NbMoCo6 [P-6m2] by DFT-PBEsol → density of states within about 0.2 eV of the Fermi level 0.968 states/eV per atom, shear modulus (Hill average) 142.8 GPa, Young's modulus (Hill average) 366.4 GPa, elastic constant C11 477.6 GPa, elastic constant C12 192.5 GPa, elastic constant C13 163.5 GPa
Ge2SiC [P-4m2], -1.5% biaxial strain in the (001) plane by GFN1-xTB (tight binding) → density of states within about 0.2 eV of the Fermi level 0.105 states/eV per atom, energy relative to the unstrained cell 4.240 meV/atom, mean in-plane stress, positive in tension -2.516 GPa
LaRu2Si2 [I4/mmm] by optB88-vdW → density of states within about 0.2 eV of the Fermi level 0.442 states/eV per atom
ScCu2Si2 [I4/mmm] by DFT (LDA) → density of states within about 0.2 eV of the Fermi level 0.226 states/eV per atom
B2 ScCd [Pm-3m] by DFT-r2SCAN → density of states within about 0.2 eV of the Fermi level 0.861 states/eV per atom, mean Fermi velocity 4.060 10⁵ m/s, Drude plasma energy (mean over directions) 4.390 eV, resistivity times mean free path, ρλ (mean over directions) 11.76 10⁻¹⁶ Ω m²
rock-salt zirconium mononitride [Fm-3m] by RPBE → density of states within about 0.2 eV of the Fermi level 0.346 states/eV per atom, mean Fermi velocity 9.902 10⁵ m/s, Drude plasma energy (mean over directions) 8.603 eV, resistivity times mean free path, ρλ (mean over directions) 6.772 10⁻¹⁶ Ω m² [lab value: ZrN (Fm-3m): plasma energy = 7.66 eV (film, 295 K, Drude-Lorentz fit to published optical spectra)]
tetragonal YC2 [I4/mmm], at 3 GPa by DFT-PBE → density of states within about 0.2 eV of the Fermi level 0.257 states/eV per atom, mean Fermi velocity 9.357 10⁵ m/s
Ti2CGa [P6_3/mmc], fixed Ti2CSn cell by DFT-PBEsol → density of states within about 0.2 eV of the Fermi level 0.340 states/eV per atom
Mo2RuCu [P4mm] by WC → density of states within about 0.2 eV of the Fermi level 1.032 states/eV per atom, mean Fermi velocity 2.499 10⁵ m/s
Nb2AlC MAX phase [P6_3/mmc] by DFT-r2SCAN → density of states within about 0.2 eV of the Fermi level 0.375 states/eV per atom
cubic Laves phase SrPd2 [Fd-3m] by r2SCAN+SOC → density of states within about 0.2 eV of the Fermi level 0.362 states/eV per atom
Cu2Al3 [P-3m1], -1% biaxial strain in the (0001) plane by DFT-PBE → density of states within about 0.2 eV of the Fermi level 0.237 states/eV per atom
fluorite-type nickel disilicide, pressurized to 15 GPa by DFT (LDA) → density of states within about 0.2 eV of the Fermi level 0.283 states/eV per atom, mean Fermi velocity 6.236 10⁵ m/s
LaAl6 [Pm-3m] by DFT-PBE (remark: doubtful: the average over energy may be far from the value at the Fermi level itself, and can even change the other way) → density of states within about 0.2 eV of the Fermi level 0.864 states/eV per atom
MoRu5 [P-6m2] by DFT-PBE → density of states within about 0.2 eV of the Fermi level 0.969 states/eV per atom
AlZrCN [R3m] by DFT-PBE → density of states within about 0.2 eV of the Fermi level 0.045 states/eV per atom
AuCu3-type YIn3 [Pm-3m], +1% biaxial strain in the (001) plane, other dimensions held by DFT (LDA) → density of states within about 0.2 eV of the Fermi level 0.440 states/eV per atom, mean Fermi velocity 7.433 10⁵ m/s
Ta2CoNi [Pmmm] by revPBE → density of states within about 0.2 eV of the Fermi level 0.984 states/eV per atom, mean Fermi velocity 3.988 10⁵ m/s
hexagonal molybdenum monophosphide, uniaxial strain ε = -1.5% along [1-100] by DFT (LDA) → density of states within about 0.2 eV of the Fermi level 0.376 states/eV per atom, mean Fermi velocity 6.404 10⁵ m/s, Drude plasma energy (mean over directions) 5.620 eV, resistivity times mean free path, ρλ (mean over directions) 10.95 10⁻¹⁶ Ω m², energy relative to the unstrained cell 3.096 meV/atom, uniaxial stress, positive in tension -4.712 GPa
SnS (tin(II) sulfide) [P4_2/mmc] by DFT-PBE → density of states within about 0.2 eV of the Fermi level 0.527 states/eV per atom, mean Fermi velocity 4.645 10⁵ m/s
B2 MgAg by PBE+D3(BJ) → density of states within about 0.2 eV of the Fermi level 0.277 states/eV per atom, mean Fermi velocity 12.77 10⁵ m/s, Drude plasma energy (mean over directions) 8.574 eV, resistivity times mean free path, ρλ (mean over directions) 9.004 10⁻¹⁶ Ω m²
TiAg2Al [P4mm], fixed TiCu2Al cell by WC → density of states within about 0.2 eV of the Fermi level 0.573 states/eV per atom, mean Fermi velocity 4.192 10⁵ m/s
C15 SrIr2, (001) in-plane biaxial strain of +1.5% by rVV10 → density of states within about 0.2 eV of the Fermi level 1.024 states/eV per atom
Zr2MoN [P6_3/mmc] by DFT (LDA) → density of states within about 0.2 eV of the Fermi level 1.067 states/eV per atom
WMoCSi [P3m1] by DFT-PBE → density of states within about 0.2 eV of the Fermi level 0.351 states/eV per atom, mean Fermi velocity 4.286 10⁵ m/s
Nb4CN3 [P4/mmm] by WC → density of states within about 0.2 eV of the Fermi level 0.447 states/eV per atom
ordered Ta0.5Nb0.5Ag [P4/mmm] by DFT-PBE (remark: doubtful) → density of states within about 0.2 eV of the Fermi level 0.957 states/eV per atom
TiN (titanium mononitride), uniaxial strain ε = +3.6% along [001] by DFT-r2SCAN → density of states within about 0.2 eV of the Fermi level 0.423 states/eV per atom, mean Fermi velocity 7.042 10⁵ m/s, Drude plasma energy (mean over directions) 7.718 eV, Drude plasma energy (in the basal plane) 7.852 eV, Drude plasma energy (along c) 7.443 eV, resistivity times mean free path, ρλ (mean over directions) 6.044 10⁻¹⁶ Ω m² [lab value: unstrained TiN (Fm-3m): plasma energy = 7 eV]
MgCu2-type ScAl2 by DFT-r2SCAN → density of states within about 0.2 eV of the Fermi level 0.556 states/eV per atom
AgCo2Ge [Fm-3m], fixed LiCo2Ge cell by LDA (VWN) → density of states within about 0.2 eV of the Fermi level 0.806 states/eV per atom, mean Fermi velocity 2.490 10⁵ m/s, largest spin moment on one atom 0.000 μB
delta-TiCu [P4/mmm] by DFT-PBE → density of states within about 0.2 eV of the Fermi level 1.139 states/eV per atom, mean Fermi velocity 4.030 10⁵ m/s
Ga [Cmce] by DFT-PBE → density of states within about 0.2 eV of the Fermi level 0.217 states/eV per atom, mean Fermi velocity 7.931 10⁵ m/s